WReS₃Te in P3m1, no. 156 by PBE+D3(BJ) → crystal density 8.582 g/cm3, average nearest-neighbor distance 2.454 Å, lattice parameter along the a axis 3.294 Å, unit-cell edge length c 12.23 Å, mean distance between the tungsten site and the 3 closest atoms 2.419 Å
Au₃Bi₂PS₆ in P3̄m1, no. 164 by DFT (PBE) → crystal density 8.287 g/cm3, average nearest-neighbor distance 2.712 Å, lattice parameter along the a axis 3.914 Å, unit-cell edge length c 18.61 Å, mean distance between the gold site and the 6 closest atoms 2.716 Å
LuNbS₄ in I4̄m2, no. 119 by DFT (PBEsol) → crystal density 4.771 g/cm3, average nearest-neighbor distance 2.449 Å, lattice parameter along the a axis 4.990 Å, unit-cell edge length c 11.08 Å, mean distance between the lutetium site and the 6 closest atoms 2.571 Å
Ga₄Al₄N₇Sb in Cm, no. 8 by DFT (PBEsol) → crystal density 5.025 g/cm3, average nearest-neighbor distance 1.951 Å, lattice parameter along the a axis 22.57 Å, lattice parameter b 3.196 Å, unit-cell edge length c 5.742 Å, interaxial angle β in the conventional cell 104.5 deg
gallium antimonide (GaSb) by DFT (PBEsol) → crystal density 5.567 g/cm3, average nearest-neighbor distance 2.647 Å, lattice parameter along the a axis 6.113 Å, closest interatomic contact involving gallium 2.647 Å [lab value: density = 5.62 g/cm³ (zincblende), a = 6.094 Å (cubic, 298 K)]
In₄AlN₅ in R3m, no. 160 by DFT (r2SCAN) → crystal density 6.338 g/cm3, average nearest-neighbor distance 2.075 Å, lattice parameter along the a axis 3.445 Å, unit-cell edge length c 42.54 Å, mean distance between the nitrogen site and the 4 closest atoms 2.117 Å
Cs₂KYF₆ in Fm3̄m, no. 225 by DFT-LDA → crystal density 4.360 g/cm3, average nearest-neighbor distance 2.389 Å, lattice parameter along the a axis 9.180 Å, mean distance between the potassium site and the 6 closest atoms 2.457 Å [lab value: a = 9.445 Å (diffraction)]
HfGeSi2O8 in Pm by DFT (PBEsol) → crystal density 6.437 g/cm3, average nearest-neighbor distance 1.837 Å, lattice parameter along the a axis 4.386 Å, lattice parameter b 2.867 Å, unit-cell edge length c 8.929 Å, interaxial angle β in the conventional cell 90.01 deg
ScZnGaO4 in R3m by DFT (PBEsol) → crystal density 5.169 g/cm3, average nearest-neighbor distance 1.961 Å, lattice parameter along the a axis 3.268 Å, unit-cell edge length c 25.43 Å, mean distance between the gallium site and the 5 closest atoms 1.918 Å
RbMg₂AsSe in I4̄m2, no. 119 by DFT (r2SCAN) → crystal density 2.981 g/cm3, average nearest-neighbor distance 2.675 Å, lattice parameter along the a axis 4.695 Å, unit-cell edge length c 14.56 Å, mean distance between the magnesium site and the 3 closest atoms 2.572 Å
Ti2Cd in I4/mmm by DFT (PBE) → crystal density 6.246 g/cm3, average nearest-neighbor distance 2.831 Å, lattice parameter along the a axis 2.862 Å, unit-cell edge length c 13.52 Å, mean distance between the titanium site and the 12 closest atoms 2.939 Å [lab value: a = 2.865, c = 13.42 Å (MoSi2 type)]
Ga₃ScO₆ in Cm, no. 8 by DFT (PBE) → crystal density 5.011 g/cm3, average nearest-neighbor distance 1.900 Å, lattice parameter along the a axis 12.73 Å, lattice parameter b 3.145 Å, unit-cell edge length c 5.953 Å, interaxial angle β in the conventional cell 103.2 deg
InScN2 in P4/mmm by DFT (PBEsol) → crystal density 6.537 g/cm3, average nearest-neighbor distance 2.276 Å, lattice parameter along the a axis 3.219 Å, unit-cell edge length c 4.604 Å, mean distance between the indium site and the 6 closest atoms 2.285 Å
cubic Laves phase SrAl₂ by DFT (PBEsol) → crystal density 3.407 g/cm3, average nearest-neighbor distance 3.067 Å, lattice parameter along the a axis 8.203 Å, mean distance between the strontium site and the 16 closest atoms 3.439 Å [lab value: a = 8.325 Å; SrAl2 (orthorhombic, Imma): density = 3.12 g/cm³]
Sb₂TiScO₆ in Pmm2, no. 25 by DFT (PBEsol) → crystal density 5.375 g/cm3, average nearest-neighbor distance 1.969 Å, lattice parameter along the a axis 3.778 Å, lattice parameter b 7.549 Å, unit-cell edge length c 4.683 Å, mean distance between the scandium site and the 5 closest atoms 2.044 Å
B₂SbAs in Pm, no. 6 by DFT (r2SCAN) → crystal density 5.691 g/cm3, average nearest-neighbor distance 2.119 Å, lattice parameter along the a axis 6.166 Å, lattice parameter b 3.557 Å, unit-cell edge length c 8.714 Å, interaxial angle β in the conventional cell 90.02 deg